C8H6O4S2W (P-1): theory against experiment

Volume: calculated: r2SCAN+rVV10 13 Å³/atom; rVV10 13.15 Å³/atom; r2SCAN+D3(BJ) 13.18 Å³/atom; HSE06+D3 13.67 Å³/atom | expt.: 13.60 Å³/atom (100 K, diffraction)